DFT results

| Crystal | Symmetry | System | experimental value | Functional | Remark | Mean atomic volume [Å3/atom] |
|---|---|---|---|---|---|---|
| Ba2 O6 Pb1 Sn1 | No. 123 | - | - | SevenNet-l3i5 (machine-learned potential) | - | 15.6 |
| Al1 B5 N6 | No. 38 | pressurized to 4 GPa | - | rev-vdW-DF2 | - | 8.8 |
| O4 Ti1 V1 | No. 7 | +1% [001] uniaxial strain | - | DFT-PBE | - | 10.5 |
| ordered Hf0.5Ti0.5N | No. 59 | - | - | PET-OMat-S (machine-learned potential) | - | 10.8 |
| Cd1 O6 Sc2 Sn1 | No. 187 | - | - | DFT-r2SCAN | - | 13.2 |
| Se1 Sn1 | No. 194 | - | Se1 Sn1 (Fm-3m): volume = 27.27 Å³/atom (diffraction) | DFT (LDA) | - | 26.0 |
| bcc Fe | No. 229 | - | volume = 11.84 Å³/atom (diffraction) | EAM (force field) | - | 11.6 |
| Au2 Pd1 Pt1 | No. 10 | - | - | DFT-PBE | - | 16.7 |
| O6 Sn1 Sr2 Ti1 | No. 12 | - | - | DFT-PBE | - | 12.9 |
| As1 Ge2 Sn1 | No. 25 | - | - | DFT-PBEsol | - | 20.8 |
| PbSO4 | Pmn21 | - | - | r2SCAN+rVV10 | - | 14.5 |
| Bi1 I1 O2 Sr1 | No. 63 | -1.5% [100] uniaxial strain | unstrained Bi1 I1 O2 Sr1 (Cmcm): volume = 22.80 Å³/atom (diffraction) | PET-OMAD-S (machine-learned potential) | - | 22.3 |
| H2PbRu2As2O10 | C2/m | - | - | PET-OMat-S (machine-learned potential) | not the ground state | 12.2 |
| C7 Nb1 Ta6 | No. 166 | pressurized to 6 GPa | - | MACE-MPA-0 (machine-learned potential) | - | 11.0 |
| KCdWNbO6 | F-43m | - | - | TPSS | - | 12.8 |
| Ge2 Ni1 Si2 Ta1 | No. 5 | pressurized to 5 GPa | - | DFT-PBEsol | - | 14.1 |
| NaVPO5 | C2/c | spins alternating (001) planes | NaVPO5 (P21/c): volume = 11.10 Å³/atom (293 K, diffraction) | AM05 | - | 10.9 |
| Hf1 N1 W1 | No. 157 | - | - | DFT-r2SCAN | - | 13.4 |
| ordered Ga0.5Al1.5O3 | No. 148 | R-3 ordering, 12% unlike pairs | - | DFT-PBE | - | 9.1 |
| Al2 Co6 Fe3 In1 | No. 71 | -3.6% isotropic strain within the (001) plane | - | MACE-MPA-0 (machine-learned potential) | - | 11.6 |
| Cd2Zn2Se2TeS | P3m1 | - | - | Stillinger-Weber (force field) | - | 25.8 |
| Cd2 Se3 Zn1 | No. 156 | - | - | Stillinger-Weber (force field) | - | 25.9 |
| ordered Mg0.5Zn0.5O | No. 5 | +0.75% [010] uniaxial strain | - | rigid-ion Morse (force field) | - | 11.9 |
| ordered In0.5Al0.5P0.5Sb0.5 | No. 160 | +4.5% isotropic strain within the (0001) plane | - | SevenNet-0 (machine-learned potential) | - | 28.9 |